tetragonal Pt2Ta5 (I4/mmm) by DFT (r2SCAN) (remark: without LO-TO splitting) -> ω_max(Γ) 176 1/cm
orthorhombic V3TaN4 (Cmm2) by SevenNet-l3i5 (machine-learned potential) (remark: without LO-TO splitting) -> ω_max(Γ) 674 1/cm
monoclinic InLuSe2 (Cm) by PET-OMAD-S (machine-learned potential) (remark: without LO-TO splitting) -> ω_max(Γ) 161 1/cm
Cs2SrCaI2Br4 (I4/mmm) by MACE-MPA-0 (machine-learned potential) (remark: without LO-TO splitting) -> ω_max(Γ) 192 1/cm
Pt3Pd2 (P-3m1), on the lattice of Pt3Au2 by SevenNet-l3i5 (machine-learned potential) (remark: without LO-TO splitting) -> ω_max(Γ) 129 1/cm
orthorhombic ordered In0.25Ga0.75As0.5Sb0.5 (Amm2) by DFT (PBEsol) (remark: without LO-TO splitting) -> ω_max(Γ) 228 1/cm
rhombohedral InCdCaNaBr6 (R3) by DFT (PBEsol) (remark: without LO-TO splitting) -> ω_max(Γ) 190 1/cm
orthorhombic InOCl (Pmmn) by rev-vdW-DF2 (remark: without LO-TO splitting) -> ω_max(Γ) 609 1/cm
orthorhombic WZrSi (Ima2) by DFT (PBEsol) (remark: without LO-TO splitting) -> ω_max(Γ) 426 1/cm
LiO2Cl (C2/c) by MACE-MPA-0 (machine-learned potential) (remark: without LO-TO splitting) -> ω_max(Γ) 796 1/cm
tetradymite-type Sb2SeTe2, +6.75% shear strain between [1-100] and [0001] by PET-OMAD-S+D3(BJ) (machine-learned potential) (remark: without LO-TO splitting) -> ω_max(Γ) 177 1/cm [measured: unstrained Sb2SeTe2 (rhombohedral tetradymite-type, R-3m): highest zone-centre phonon 168 cm⁻¹ (300 K, polarised micro-Raman)]
rhombohedral F (R-3m) by r²SCAN+D3(BJ) (remark: without LO-TO splitting) -> ω_max(Γ) 1036 1/cm